{"compound": "tantalum copper carbide Ta2Cu2C", "space_group": "R-3m", "method": "DFT (PBEsol)", "N(E) within ~0.2 eV of EF [states/eV per atom]": 0.337, "GH [GPa]": 78.22, "polycrystalline Young's modulus (Hill) [GPa]": 206.6, "single-crystal elastic constant C11 [GPa]": 307.4, "single-crystal elastic constant C12 [GPa]": 154.1, "single-crystal elastic constant C13 [GPa]": 136.7}
{"compound": "CuSn2O3", "space_group": "P4mm", "system": "-1.5% uniaxial strain along [110]", "method": "rev-vdW-DF2", "cell volume per atom [Å³ per atom]": 16}
{"compound": "niobium molybdenum platinum germanide NbMo2Pt2Ge6", "space_group": "Cm", "method": "DFT (r2SCAN)", "⟨d⟩ from the Ge site to its 12 NNs [angstrom]": 2.874}
{"compound": "MgPb3Se2Te2", "space_group": "R3m", "system": "-1% biaxial strain in the (10-10) plane", "method": "PET-OMat-S (machine-learned potential)", "cell volume per atom [Å³ per atom]": 30}
{"compound": "V2PSe2", "space_group": "R-3m", "method": "HLE17", "N(E) within ~0.2 eV of EF [states/eV per atom]": 0.975}
{"compound": "Se", "space_group": "R-3m", "experimental value": "Se (P21/c): volume = 29.81 Å³/atom (299 K, diffraction)", "method": "HSE06+D3(BJ)", "cell volume per atom [Å³ per atom]": 24}
{"compound": "titanium zinc nitride Ti3ZnN2", "space_group": "P6_3/mmc", "method": "PBEsol+DMFT", "calculated E_gap [eV]": 0.0}
{"compound": "Pb3SiO5", "space_group": "I4/mcm", "method": "RS-DDH", "calculated direct gap Eg,dir [eV]": 2.920}
{"compound": "intermetallic IrMn8", "space_group": "I4/mmm", "system": "in the IrNi8 lattice", "method": "DFT (PBEsol)", "GH [GPa]": 156.0, "polycrystalline Young's modulus (Hill) [GPa]": 400.9, "single-crystal elastic constant C11 [GPa]": 557.1, "single-crystal elastic constant C12 [GPa]": 140.8, "single-crystal elastic constant C13 [GPa]": 236.2, "single-crystal elastic constant C33 [GPa]": 451.7}
{"compound": "intermetallic Ta3Mn5Co3Zn", "space_group": "P3m1", "method": "AM05", "remark": "doubtful: it includes the strain energy of another functional's geometry", "ΔHf [eV/atom]": -0.3}
{"compound": "magnesium hafnium nitride MgHf4N5", "space_group": "I4/m", "system": "ε = +1.5% along [001], all other strain components zero", "method": "DFT (PBEsol)", "N(E) within ~0.2 eV of EF [states/eV per atom]": 0.212, "E(ε) − E(0) [meV atom⁻¹]": 4.338, "uniaxial stress σ (positive in tension) [GPa]": 8.280}
{"compound": "strontium lead telluride SrPb2Te3", "space_group": "P-3m1", "system": "in the SrSn2Te3 lattice", "method": "rVV10+SOC", "θD from the mean sound velocity [K]": 181.8}
{"compound": "barium calcium fluoride BaCaF2", "space_group": "R-3m", "method": "DFT (LDA)", "single-crystal elastic constant C44 [GPa]": 21.39, "VRH Poisson's ratio": 0.342, "longitudinal sound velocity vl (polycrystalline) [km s⁻¹]": 4.776, "polycrystalline shear wave velocity [km s⁻¹]": 2.340, "θD from the mean sound velocity [K]": 271.1}
{"compound": "C6H3I3", "space_group": "C2/c", "method": "rVV10", "me* [m0]": 0.75}
{"compound": "Bi2CN2O2", "space_group": "P-3m1", "method": "rSCAN", "calculated direct gap Eg,dir [eV]": 2.651}
{"compound": "intermetallic Ti5Nb", "space_group": "Amm2", "method": "DFT (PBEsol)", "ΔHf [eV/atom]": 0.0}
{"compound": "hcp Cu", "system": "biaxial ε∥ = +4.5%, (0001) plane", "method": "DFT (r2SCAN)", "strain perpendicular to the (0001) plane [%]": -3.179}
{"compound": "intermetallic TiPt2Al5", "space_group": "I4/mmm", "method": "BEEF-vdW", "cell volume per atom [Å³ per atom]": 15}
{"compound": "KMnBiCl6", "space_group": "P312", "method": "DFT (r2SCAN)", "cell volume per atom [Å³ per atom]": 30}
{"compound": "barium lead oxide Ba3PbO5", "space_group": "P-43m", "method": "GW (G₀W₀@HSE06)", "calculated E_gap [eV]": 2.4}
{"compound": "L21 Ni2CuSn", "system": "uniaxially strained by +1.5% along [001]", "method": "DFT (PBEsol)", "calculated E_gap [eV]": 0.0}
{"compound": "intermetallic Pd7Au", "space_group": "Fm-3m", "method": "GFN1-xTB (tight binding)", "remark": "without LO-TO splitting", "highest phonon wavenumber at q = 0 (without LO–TO splitting) [cm-1]": 190}
{"compound": "titanite-type CaSi2O5", "space_group": "C2/c", "experimental value": "CaSi2O5 (P-1): formation enthalpy = -2483 kJ/mol (by high-temperature oxide melt calorimetry)", "method": "hybrid DFT (HSE06)", "ΔHf [eV/atom]": -3.0}
{"compound": "intermetallic TiRh2Al", "space_group": "Fm-3m", "method": "MACE-MPA-0 (machine-learned potential)", "bulk modulus K [GPa]": 194}